DFT results

Ta₅Fe (space group P4/mmm, #123), biaxially strained by +1.2% in the (100) plane
functional: DFT-r2SCAN
remark: without LO-TO splitting
ω_max(Γ): 225 cm⁻¹

ordered In₀.₂₅Ga₀.₂₅Al₀.₅P (space group P-42m, #111), uniaxial strain ∥ [001]: +2.4%
functional: DFT-r2SCAN
remark: without LO-TO splitting
ω_max(Γ): 419 cm⁻¹

HfPt₂S₅Se (space group P3m1, #156)
functional: r2SCAN+D3(BJ)
remark: without LO-TO splitting
ω_max(Γ): 344 cm⁻¹

ZrCu₂Ni₂Ga (space group Imm2, #44), biaxially strained by -1% in the (001) plane
functional: DFT-r2SCAN
remark: without LO-TO splitting
ω_max(Γ): 372 cm⁻¹

ordered Ga₀.₄Al₀.₆Sb (space group I-4m2, #119)
functional: DFT-PBEsol
remark: without LO-TO splitting
ω_max(Γ): 333 cm⁻¹

HgZn4SSe4 (space group R3m), -0.5% biaxial strain in the (10-10) plane
functional: DFT-r2SCAN
remark: without LO-TO splitting
ω_max(Γ): 320 cm⁻¹

InGa₄AlSb₆ (space group P3m1, #156)
functional: SOGGA
remark: without LO-TO splitting
ω_max(Γ): 322 cm⁻¹

ordered Cd₀.₅Zn₀.₅S₀.₅Se₀.₅ (space group P3m1, #156)
functional: DFT-HSE06
remark: without LO-TO splitting
ω_max(Γ): 327 cm⁻¹

ordered Hg₀.₇₅Zn₀.₂₅Te (space group Amm2, #38), under an applied pressure of 2 GPa
functional: DFT-r2SCAN
remark: without LO-TO splitting
ω_max(Γ): 173 cm⁻¹

GaTaO₄ (space group Cmmm, #65)
functional: PET-OMAD-S (machine-learned potential)
remark: without LO-TO splitting
ω_max(Γ): 808 cm⁻¹

ReAlSn (space group I4mm)
functional: PET-OMat-S (machine-learned potential)
remark: without LO-TO splitting
ω_max(Γ): 346 cm⁻¹

CuAg₃ (space group Pm-3m, #221)
functional: PET-OMAD-S (machine-learned potential)
remark: without LO-TO splitting
ω_max(Γ): 192 cm⁻¹

MnPb (space group P2₁3, #198)
functional: DFT-PBEsol
remark: without LO-TO splitting
ω_max(Γ): 172 cm⁻¹

Sn2Se (space group P63/mmc)
functional: optB88-vdW
remark: without LO-TO splitting
ω_max(Γ): 136 cm⁻¹

BaMgIn₃ (space group I-4m2, #119)
functional: DFT-r2SCAN
remark: without LO-TO splitting
ω_max(Γ): 192 cm⁻¹

PdPtNi2GeSi (space group P4mm), -0.8% uniaxial strain along [110]
functional: DFT-PBEsol
remark: without LO-TO splitting
ω_max(Γ): 417 cm⁻¹

monoclinic GaTe (space group C2/m)
functional: HSE06+D3(BJ)
remark: without LO-TO splitting
ω_max(Γ): 294 cm⁻¹
lab value: highest zone-centre phonon 283.8 cm⁻¹ (monoclinic, angle-resolved polarized Raman)

Al4As3Sb (space group P3m1), on the lattice of Ga4As3Sb
functional: DFT-PBEsol
remark: without LO-TO splitting
ω_max(Γ): 378 cm⁻¹

ordered Ta₀.₅Nb₀.₅As₂ (space group Cm, #8), uniaxial strain ∥ [001]: +3%
functional: MACE-MPA-0 (machine-learned potential)
remark: without LO-TO splitting
ω_max(Γ): 255 cm⁻¹

Ba₂AgCuBi₂ (space group P-6m2, #187)
functional: DFT-HSE06
remark: without LO-TO splitting
ω_max(Γ): 139 cm⁻¹

ordered Zr₀.₂₅Ti₀.₇₅Si (space group Cm, #8), uniaxial strain ∥ [100]: +2%
functional: DFT-PBEsol
remark: without LO-TO splitting
ω_max(Γ): 469 cm⁻¹

CaLaIrGa (space group Amm2, #38)
functional: DFT-HSE06
remark: without LO-TO splitting
ω_max(Γ): 199 cm⁻¹

Pb₃Sn₂SeTe₄ (space group I4mm, #107), uniaxial strain ∥ [100]: +1.2%
functional: PET-OMAD-S (machine-learned potential)
remark: without LO-TO splitting
ω_max(Γ): 114 cm⁻¹

zinc-blende MgSe
functional: PET-MAD-S 1.6+D3(BJ) (machine-learned potential)
remark: without LO-TO splitting
ω_max(Γ): 280 cm⁻¹

Ba₂LaRuO₆ (space group R-3, #148)
functional: PET-OMat-S+D3(BJ) (machine-learned potential)
remark: not the ground state; without LO-TO splitting
ω_max(Γ): 723 cm⁻¹

Pd₂ZnAl (space group P4/mmm, #123)
functional: DFT-HSE06
remark: without LO-TO splitting
ω_max(Γ): 293 cm⁻¹

KTlAgTaSe₄ (space group I222, #23)
functional: DFT-PBEsol
remark: without LO-TO splitting
ω_max(Γ): 265 cm⁻¹

Ti2In (space group P63/mmc)
functional: HISS
remark: without LO-TO splitting
ω_max(Γ): 289 cm⁻¹

cuprite (Cu₂O), +3% shear deformation between [110] and [001]
functional: SOGGA
remark: without LO-TO splitting
ω_max(Γ): 665 cm⁻¹
lab value: unstrained Cu2O (cuprite, Pn-3m): highest zone-centre phonon 605 cm⁻¹ (single crystal, infrared reflectance with Kramers-Kronig transformation)

Ti₅In (space group P-62m, #189), biaxially strained by -1% in the (0001) plane
functional: DFT-r2SCAN
remark: without LO-TO splitting
ω_max(Γ): 266 cm⁻¹

Ge3SnSeTe3 (space group P4/mmm)
functional: DFT-HSE06
remark: without LO-TO splitting
ω_max(Γ): 143 cm⁻¹

Ti₄CuZn (space group P4/mmm, #123)
functional: DFT-PBEsol
remark: without LO-TO splitting
ω_max(Γ): 288 cm⁻¹